Computed values

According to AM05, the (10-10) surface of NiAs-type CrSb (P63/mmc) (13.5 Å film) has a net spin moment of 1.3 μB/atom. According to GGA-PBE, Si3Ge9N16 (P1) (remark: doubtful: it includes the strain energy of another functional's geometry) has a mixing energy relative to Ge3N4 and Si3N4 in the P31c structure of 1.426 meV/atom. According to RPBE, a (001)-oriented surface of ferrite (elemental iron) (14.2 Å thick layer) has a workfunction of 3.2 eV. In the lab, the (001) surface of Fe (Im-3m) shows a work function of 4.67 eV ((001) face). According to GGA-PBE, Al2Ga3NP4(11-20) surface (R3m) (3.7 Å thick layer) has an ionization potential of 5.9 eV. At the GGA-PBEsol level, chalcopyrite cadmium germanium diarsenide shows an atomic volume of 25 Å^3/atom. At the r²SCAN level, a neutral vacancy on the silicon sublattice (VSi) (next to 1 Nb, 5 Pt and 2 Si) in Pt2NbSi3 (Pmc21) (supercell size: 24 atoms) shows a DOS within ~0.4 eV of E_F of 0.420 states/eV per atom. According to GGA-PBEsol, Pt2GeSi (Pmc21) has a cell length a of 3.655 angstrom, a unit-cell parameter b of 6.019 angstrom, a cell parameter along the c axis of 5.656 angstrom, a mass density of 13.10 g/cc, a mean nearest-neighbour distance of 2.436 angstrom and a Pt–neighbour distance averaged over the 10 closest atoms of 2.702 angstrom. According to DFT-LDA, MoWN(110) surface (I41md) (4.5 Å thick layer) (remark: doubtful: it includes the strain energy of another functional's geometry) has a specific surface energy of 3.2 J/m^2.